Comparing methods with experiment: volume

### U3F12·H2O (Cm)
| source | value | notes |
|---|---|---|
| r²SCAN+U | 13.36 Å³/atom | calculated |
| measured | 13.32 Å³/atom | 100 K, diffraction |

### Ba7CuFe6F34 (C2/m)
| source | value | notes |
|---|---|---|
| r²SCAN+U | 15.17 Å³/atom | calculated |
| measured | 14.93 Å³/atom | diffraction |
| measured | 15.11 Å³/atom | diffraction |

### CsH2PO2 (Pnma)
| source | value | notes |
|---|---|---|
| GGA-PBEsol | 18.4 Å³/atom | calculated |
| HSE | 19.63 Å³/atom | calculated |
| r²SCAN | 18.5 Å³/atom | calculated |
| measured | 18.31 Å³/atom | 298 K, diffraction |

### U2Co21B6 (Fm-3m)
| source | value | notes |
|---|---|---|
| r²SCAN | 10.14 Å³/atom | calculated |
| measured | 10.19 Å³/atom | diffraction |